P2Se5 [#43], +2.4% biaxial strain in the (100) plane; optB88-vdW; volume: 30.0 Å3/atom [lab value: unstrained P2Se5 (P21/c): volume = 26.97 Å³/atom (295 K, diffraction)]
In3N2Sb [#44]; GGA-PBEsol; volume: 20.0 Å3/atom
HfZr3O8 [P1]; GGA-PBE; volume: 11.9 Å3/atom
CsCl-type RuSi [#221]; optB88-vdW; volume: 12.9 Å3/atom
ZrB12 [#225]; PET-OMat-S (machine-learned potential); volume: 7.8 Å3/atom [lab value: volume = 7.82 Å³/atom (293 K, diffraction)]
YCoO3 [R-3c]; CHGNet 0.3.0 (machine-learned potential); volume: 10.7 Å3/atom
Pb2SeTe [#123], P2/m order with 67% unlike pairs; GGA-PBEsol; volume: 30.8 Å3/atom
hcp Cd [#194]; GGA-PBEsol; volume: 21.0 Å3/atom [lab value: volume = 21.59 Å³/atom (diffraction)]
Zr3N [#182]; SevenNet-0 (machine-learned potential); volume: 18.3 Å3/atom
HfWSi [#156]; GGA-PBEsol; volume: 17.4 Å3/atom
IrRh2Sn [#139], +2.4% uniaxial strain along [001]; MACE-MPA-0 (machine-learned potential); volume: 15.4 Å3/atom
hexagonal Co2Ge [P63/mmc]; SCAN; volume: 11.0 Å3/atom